We ran GW (G₀W₀@r2SCAN) on Ga₇SeN₈ in Cm (long dopant–dopant distance) and found that its calculated widest DOS gap near the Fermi level EF is 1.655 eV and its calculated electronic gap between occupied and empty levels is 1.655 eV.
We ran DD-RSH-CAM on karrooite (magnesium dititanate) in Cmcm and found that its calculated widest DOS gap near the Fermi level EF is 6.056 eV and its calculated electronic gap between occupied and empty levels is 6.056 eV. Experimentally, it has a band gap of 3.4 eV (pseudobrookite).
We ran PBEsol+D3(BJ) on a neutral P vacancy in gallium phosphide in R3̄m (periodic cell with 28 atoms) and found that its calculated widest DOS gap near the Fermi level EF is 0.571 eV and its calculated electronic gap between occupied and empty levels is 0.000 eV. In the lab, undoped GaP (F-43m) shows a band gap of 2.26 eV (300 K).
When Re substituting for In in orthorhombic LaInO3 in Pnma (25% Re) is calculated with r2SCAN+SOC, the calculated widest DOS gap near the Fermi level EF is 1.996 eV and the calculated electronic gap between occupied and empty levels is 0.765 eV.
When a neutral In vacancy (site 2 of 4) in In₂GaP₂As in Pm (periodic cell with 24 atoms) is calculated with DFT-LDA, the calculated widest DOS gap near the Fermi level EF is 0.218 eV and the calculated electronic gap between occupied and empty levels is 0.000 eV.
When a neutral Cu interstitial in La₂PoH₄ in R3̄m (periodic cell with 49 atoms) is calculated with DFT-LDA, the calculated widest DOS gap near the Fermi level EF is 1.197 eV and the calculated electronic gap between occupied and empty levels is 0.000 eV.
When a neutral Pb vacancy (site 2 of 2) in Pb₄GeTe₅ in C2/m (periodic cell with 30 atoms) is calculated with DFT (r2SCAN), the calculated widest DOS gap near the Fermi level EF is 1.054 eV and the calculated electronic gap between occupied and empty levels is 0.000 eV.
We ran hybrid DFT (HSE06) on CaThI6 in R-3 and found that its calculated widest DOS gap near the Fermi level EF is 3.958 eV and its calculated electronic gap between occupied and empty levels is 3.958 eV.
We ran HSE06+D3(BJ) on Te replacing S (site 2 of 5) in ZrSn₂S₅Se in Cm (1 in every 15 substituted) and found that its calculated widest DOS gap near the Fermi level EF is 1.175 eV and its calculated electronic gap between occupied and empty levels is 1.175 eV.
We ran DFT (PBEsol) on In replacing Ca in calcium orthostannate in Pbam (1 in every 8 substituted) and found that its calculated widest DOS gap near the Fermi level EF is 2.295 eV and its calculated electronic gap between occupied and empty levels is 0.000 eV. As measured, undoped Ca2SnO4 (Pbam) has a band gap of 5.05 eV.
We ran PBEsol+D3 on KNa₂BiBr₆ in R3 and found that its calculated widest DOS gap near the Fermi level EF is 3.564 eV and its calculated electronic gap between occupied and empty levels is 3.564 eV.
We ran vdW-DF3-opt2 on InB₂₆P₂₇ in F4̄3m and found that its calculated widest DOS gap near the Fermi level EF is 0.949 eV and its calculated electronic gap between occupied and empty levels is 0.949 eV.